Computed values

| crystal | symmetry | functional | volume [Å³/atom] | experiment |
|---|---|---|---|---|
| 1T-ZrSe2 | P-3m1 | optB86b-vdW | 25.1 | - |
| orthorhombic terbium lutetium sulfide (TbLuS3) | Cmcm, orthorhombic | r²SCAN | 22.1 | - |
| monoclinic Y4Co2Zn3 intermetallic | P2/m, monoclinic | r²SCAN | 20.6 | - |
| nickeline (nickel arsenide) | - | r²SCAN | 14.1 | volume 14.07 Å³/atom (diffraction) |
| monoclinic Na2CO2I2 | C2/m, monoclinic | GGA-PBE | 35.5 | - |
| triclinic HgSe3S3 | P-1, triclinic | r2SCAN+rVV10 | 27.1 | - |
| tetragonal Bi2NdO4Br | P4/mmm, tetragonal | GGA-PBE | 18.7 | volume 17.78 Å³/atom (diffraction) |
| LuSF | P4/nmm | GGA-PBE | 15.7 | LuSF (R-3m): volume 18.72 Å³/atom (diffraction) |